r2SCAN meta-GGA run on CaLiGa3 (space group I-4m2), -3% uniaxial strain along [100] finished: unit-cell parameter c = 11.12 Å, crystal density = 4.459 g/cm³, average nearest-neighbor distance = 2.658 Å, min. Ga–1NN distance = 2.490 Å, distance from Ga to its farthest first-shell neighbor = 2.594 Å, mean lateral strain ε_lat = 0.783 %
r2SCAN meta-GGA run on Al3B4N7 (space group R3m), -1% uniaxial strain along [11-20] finished: unit-cell parameter c = 48.28 Å, crystal density = 3.374 g/cm³, average nearest-neighbor distance = 1.615 Å, min. B–1NN distance = 1.520 Å, distance from B to its farthest first-shell neighbor = 1.727 Å, mean lateral strain ε_lat = 0.234 %
r²SCAN+D3(BJ) run on HfH2S2 (space group C2/m) (remark: doubtful) finished: unit-cell parameter c = 8.323 Å
HSE06 hybrid DFT run on Pb4CdS4Te (space group I4/m), +1% uniaxial strain along [100] finished: unit-cell parameter c = 5.978 Å, crystal density = 7.288 g/cm³, average nearest-neighbor distance = 2.796 Å, min. Pb–1NN distance = 2.765 Å, distance from Pb to its farthest first-shell neighbor = 3.421 Å, mean lateral strain ε_lat = -0.227 %
r2SCAN meta-GGA run on HgB2GeO6 (space group R-3), -2.25% biaxial strain in the (11-20) plane finished: unit-cell parameter c = 15.19 Å, crystal density = 6.615 g/cm³, average nearest-neighbor distance = 1.515 Å, min. O–1NN distance = 1.368 Å, distance from O to its farthest first-shell neighbor = 1.376 Å, out-of-plane strain ε⊥ for the (11-20) orientation = 1.720 %
r²SCAN+D3(BJ) run on Ga2Al3B3As8 (space group P-6m2) (remark: doubtful: two programs disagree under rev-vdW-DF2) finished: unit-cell parameter c = 29.70 Å
r²SCAN+rVV10 run on SnNS3 (space group R-3), -3.6% uniaxial strain along [11-20] finished: unit-cell parameter c = 21.73 Å, crystal density = 3.819 g/cm³, average nearest-neighbor distance = 1.888 Å, min. N–1NN distance = 1.681 Å, distance from N to its farthest first-shell neighbor = 1.705 Å, mean lateral strain ε_lat = 1.677 %
r2SCAN meta-GGA run on Nb8Ti (space group I4/mmm), -3.6% biaxial strain in the (100) plane finished: unit-cell parameter c = 3.179 Å, crystal density = 8.422 g/cm³, average nearest-neighbor distance = 2.817 Å, min. Ti–1NN distance = 2.827 Å, distance from Ti to its farthest first-shell neighbor = 2.827 Å, out-of-plane strain ε⊥ for the (100) orientation = 4.206 %
HSE06 hybrid DFT run on HgGa4As4Se (space group R3m), +2.4% uniaxial strain along [1-100] finished: unit-cell parameter c = 50.33 Å, crystal density = 5.870 g/cm³, average nearest-neighbor distance = 2.467 Å, min. Hg–1NN distance = 2.554 Å, distance from Hg to its farthest first-shell neighbor = 2.689 Å, mean lateral strain ε_lat = -0.529 %
r2SCAN meta-GGA run on Ca2NiAu3Ga4 (space group P-4m2), +2.4% biaxial strain in the (100) plane finished: unit-cell parameter c = 11.10 Å, crystal density = 8.525 g/cm³, average nearest-neighbor distance = 2.684 Å, min. Ga–1NN distance = 2.479 Å, distance from Ga to its farthest first-shell neighbor = 2.669 Å, out-of-plane strain ε⊥ for the (100) orientation = -2.674 %
r2SCAN meta-GGA run on KAg3F6 (space group Cmmm) (remark: doubtful) finished: unit-cell parameter c = 3.584 Å
r2SCAN meta-GGA run on Pb7SSe4Te2 (space group R-3m), -0.8% uniaxial strain along [11-20] finished: unit-cell parameter c = 75.97 Å, crystal density = 8.007 g/cm³, average nearest-neighbor distance = 3.094 Å, min. Pb–1NN distance = 3.019 Å, distance from Pb to its farthest first-shell neighbor = 3.232 Å, mean lateral strain ε_lat = 0.254 %
r2SCAN meta-GGA run on θ-Al2Cu, +1.2% biaxial strain in the (100) plane finished: unit-cell parameter c = 4.871 Å, crystal density = 4.452 g/cm³, average nearest-neighbor distance = 2.518 Å, min. Cu–1NN distance = 2.435 Å, distance from Cu to its farthest first-shell neighbor = 2.565 Å, out-of-plane strain ε⊥ for the (100) orientation = -0.931 % [measured: unstrained Al2Cu (θ, tetragonal, I4/mcm): density = 4.34 g/cm³; unstrained Al2Cu (C16, I4/mcm): a = 6.05, c = 4.88 Å]
DFT (PBEsol) run on Mn2MoN (space group R3m), +1% biaxial strain in the (11-20) plane finished: unit-cell parameter c = 20.75 Å, crystal density = 8.678 g/cm³, average nearest-neighbor distance = 2.120 Å, min. N–1NN distance = 1.939 Å, distance from N to its farthest first-shell neighbor = 1.987 Å, out-of-plane strain ε⊥ for the (11-20) orientation = -0.865 %
r²SCAN+D3(BJ) run on O (space group P4_2/mnm) finished: unit-cell parameter c = 3.384 Å, crystal density = 1.593 g/cm³ [measured: O2 (solid, Pm-3n): density = 1.3587 g/cm³ (54.361 K, solid at triple point)]
DFT (PBEsol) run on ferroelectric LiTaO3 (remark: doubtful) finished: unit-cell parameter c = 13.78 Å [measured: a = 5.159, c = 13.745 Å (powder XRD)]